First-principles data

r2SCAN+D4 predicts that monoclinic LuBiO4 [C2/c] has a volume of 12.6 Å³ per atom.
Measurements on LiInS2 (Pna21) find a volume of 22.43 Å³/atom (diffraction). HSE predicts that orthorhombic lithium indium sulfide has a volume of 22.9 Å³ per atom.
PET-OMat-S (machine-learned potential) predicts that triclinic Be2Sn2P3Sb [P1] has a volume of 22.0 Å³ per atom.
r2SCAN+SOC predicts that tetragonal HfCuSiAs [P4/nmm] has a volume of 15.8 Å³ per atom.
Experiment gives FeAl (Pm-3m) a volume of 12.32 Å³/atom (diffraction). r2SCAN+rVV10 gives FeAl [Imma] a volume of 12.6 Å³ per atom.
r2SCAN+D3(BJ) gives InAl4GaSe5S [Cm] a volume of 25.0 Å³ per atom.
GGA-PBEsol gives monoclinic HfVO4 [P2_1/c] a volume of 10.3 Å³ per atom.
HSE predicts that cubic HfZr3O [Pm-3m] has a volume of 18.5 Å³ per atom.
r²SCAN gives orthorhombic HfTiPt3 [Cmcm] a volume of 16.7 Å³ per atom.
HSE predicts that rhombohedral AlMg2SbO6 [R3] has a volume of 10.0 Å³ per atom.
PET-OMat-S+D3(BJ) (machine-learned potential) predicts that triclinic HgZn2SSe2 [P1] has a volume of 23.5 Å³ per atom.
GGA-PBEsol predicts that monoclinic Ca3MgO12 [C2] has a volume of 11.3 Å³ per atom.
EAM (force field) gives monoclinic Ag4Al3 [C2/m] a volume of 16.7 Å³ per atom.
GGA-PBEsol gives HfTiZr2O2 [Pm] a volume of 14.6 Å³ per atom.
r²SCAN predicts that monoclinic Ti2Co3NiSi2Ge2 [C2] has a volume of 13.1 Å³ per atom.
r²SCAN gives Sr2Sb2Te [I4/mmm] a volume of 33.8 Å³ per atom.
PET-OMat-S (machine-learned potential) gives cubic CeNiBi [F-43m] a volume of 24.0 Å³ per atom.
r²SCAN predicts that orthorhombic Sc3Au3Zn2Sn [Amm2] has a volume of 18.9 Å³ per atom.
r²SCAN gives tetragonal CoPtNi2Al4 [P4mm] a volume of 12.3 Å³ per atom.
EAM (force field) predicts that monoclinic Pd2Au8Ag [C2/m] has a volume of 16.5 Å³ per atom.
r²SCAN predicts that triclinic Cs2CuNiAs2 [P1] has a volume of 30.8 Å³ per atom.
GGA-PBEsol gives Hf3Ir3GaGe2 [P-62m] a volume of 16.1 Å³ per atom.
r²SCAN gives rhombohedral V2Mo3 [R-3m] a volume of 14.7 Å³ per atom.
r2SCAN+rVV10 gives orthorhombic WSnS4 [Pmmn] a volume of 21.0 Å³ per atom.
r²SCAN gives tetragonal CuAuIn4 [I422] a volume of 20.9 Å³ per atom.
MACE-MPA-0 (machine-learned potential) gives trigonal TiCuAl3 [P3m1] a volume of 16.4 Å³ per atom.
PET-OMat-S (machine-learned potential) gives monoclinic LaSe2 (lanthanum diselenide) [P2_1/c] a volume of 26.3 Å³ per atom.
GAM gives orthorhombic Sc4Li2Al3Ga [Amm2] (remark: doubtful: it relaxed to a cell whose proportions differ from the given one's by over 8%) a volume of 18.9 Å³ per atom.
GGA-PBEsol predicts that trigonal NiAgCu2In2 [P3m1] has a volume of 15.1 Å³ per atom.
r²SCAN predicts that CsKO [C2/m] (remark: doubtful: it relaxed to a cell whose proportions differ from the given one's by over 8%) has a volume of 30.1 Å³ per atom.
PET-OMat-S (machine-learned potential) gives TaFeB [P-62m] a volume of 11.0 Å³ per atom.
EAM (force field) predicts that Ti2Pt3Cu3 [R32] has a volume of 14.0 Å³ per atom.